Computed values

Ti6Co2Ni intermetallic (Fmmm)
functional: r²SCAN
log-log slope of magnetic moment versus volume: 2.26
bulk modulus under hydrostatic loading: 142 GPa

Y2RhPtAl4 (Amm2)
functional: r²SCAN
hyperbolic bandwidth: 0.00 eV
avg. Im ε_inter for λ from 800 to 2500 nm: 26

C3H14FInN2O6P2 (P-1)
functional: r2SCAN+rVV10
bulk modulus K: 31 GPa

YMgAuZn intermetallic (F-43m)
functional: r²SCAN
theoretical band gap including spin-orbit coupling: 0.00 eV

spinel Cr2CaO4
functional: HSE06
max abs(m) in Cr atomic spheres: 2.52 μ_B
observed: Cr2CaO4 (Pnma): ordered moment = 2.88 μB (for Cr, 1.5 K, neutron powder diffraction)

C5H2S4 (P212121)
functional: r2SCAN+rVV10
n-type DOS effective mass: 2.6 m0
effective density of states in the conduction band at 300 K: 1.1e+20 cm^-3
energy separation to the next conduction band: 0.00 eV
hole mass: 3.2 m0
density-of-states mass md* for holes: 4.5 m0
hole effective density of states (Nv) at 300 K: 2.4e+20 cm^-3

BaMgInSn2 intermetallic (I-4m2)
functional: r²SCAN
ħω_p: 3.96 eV
rms electron group velocity at EF: 7.08 ×10⁵ m/s
resistivity–mean free path product (ρλ): 23.7 ×10⁻¹⁶ Ω m²
plasma frequency along the direction where it is lowest: 2.96 eV
plasma frequency along the direction where it is highest: 5.43 eV
best-axis ρλ: 13.4 ×10⁻¹⁶ Ω m²

Fe13Si3 (iron silicide) (Pm-3m)
functional: r²SCAN
saturation magnetic polarisation Js: 2.00 T
spin polarization at the Fermi level: -51 %